Rb2CuFeCl6 (space group I4/mmm, tetragonal) by r2SCAN+U+rVV10 -> D_calc 3.52 g/cm^3
RaThBr6 (space group C2/m, monoclinic) by r2SCAN+rVV10 -> total magnetic moment per atom 0.0 μB per atom
lithium calcium silicate (space group I-42m, tetragonal) by DFT-HSE06 -> calculated band gap 7.2 eV
K4AlCr2F12 (space group P42/mmc, tetragonal) by r2SCAN+U -> formation energy -3.2 eV/atom
chromium tetrafluoride (space group P21/c, monoclinic) by r2SCAN+U -> D_calc 3.49 g/cm^3, signed distance to the hull of all other phases (positive above) 39 meV/atom; vs lab value: CrF4 (amorphous): density = 2.89 g/cm³
K2TlVSe4 (space group I-42m, tetragonal) by r2SCAN+rVV10 -> D_calc 4.57 g/cm^3, signed distance to the hull of all other phases (positive above) 19 meV/atom, cohesion energy 3.52 eV/atom
Y4Fe3O12 (space group C2, monoclinic) by r2SCAN+U -> D_calc 5.20 g/cm^3, signed distance to the hull of all other phases (positive above) 91 meV/atom
BeSiF6 (space group Fm-3m, cubic) by r2SCAN0 -> total magnetic moment per atom 0.0 μB per atom
GdPtCu3Be (space group P-6m2, hexagonal) by DFT-r2SCAN -> G 33.8 GPa, Young modulus 94 GPa
V2TeO6 (space group C2/c, monoclinic) by r2SCAN+rVV10 -> D_calc 5.12 g/cm^3, cohesion energy 5.40 eV/atom
SrPbGeO4 (space group P212121, orthorhombic) by DFT-r2SCAN -> total magnetic moment per atom 0.0 μB per atom
KLaTe4 (space group P4/nbm, tetragonal) by DFT-HSE06 -> calculated smallest direct band-gap energy E_g,dir 1.82 eV
CsCuCl3 (space group I4/mcm) by r2SCAN+rVV10 -> G 12 GPa, Young modulus 32 GPa
ZrTaNi (space group Pnma) by DFT-r2SCAN -> D_calc 10.56 g/cm^3, signed distance to the hull of all other phases (positive above) 131 meV/atom, cohesion energy 6.27 eV/atom, total density of states (TDOS) at E_F 0.97 per eV per atom
ε-dititanium nitride by DFT-r2SCAN -> formation energy -1.5 eV/atom; vs lab value: formation enthalpy = -397.4 kJ/mol (handbook value quoted as experimental)
CaOs2As2 (space group I4/mmm) by r2SCAN+rVV10 -> D_calc 10.50 g/cm^3, signed distance to the hull of all other phases (positive above) 248 meV/atom, cohesion energy 5.46 eV/atom, total density of states (TDOS) at E_F 0.28 per eV per atom
GdPd7B (space group F-43m) by DFT-r2SCAN -> average volume per atom 15 A^3/atom
Sc3TiCu2Si3 (space group Amm2, orthorhombic) by DFT-r2SCAN -> average volume per atom 16 A^3/atom
Cs2OsO4 (space group P63/mcm, hexagonal) by DFT-r2SCAN -> maximum magnetic moment on an individual atom 0.58 μB, volume magnetization μ_0M 0.00 T, min(E_non-FM) − E_FM -133 meV per magnetic atom
iron(II) chromate (space group P2/c, monoclinic) by r2SCAN+U -> average volume per atom 10 A^3/atom
Be2FeN2 (space group P-3m1, trigonal) by DFT-r2SCAN -> total magnetic moment per atom 0.0 μB per atom
Cs4MgCdSe4 (space group I222, orthorhombic) by DFT-HSE06 -> calculated band gap 3.2 eV
UZr2B6 (space group P6/mmm, hexagonal) by DFT-PBE -> total magnetic moment per atom 0.0 μB per atom
Bi8Te9 (space group R-3m) by r2SCAN+rVV10 -> D_calc 7.88 g/cm^3, signed distance to the hull of all other phases (positive above) 1 meV/atom, cohesion energy 2.76 eV/atom, total density of states (TDOS) at E_F 0.01 per eV per atom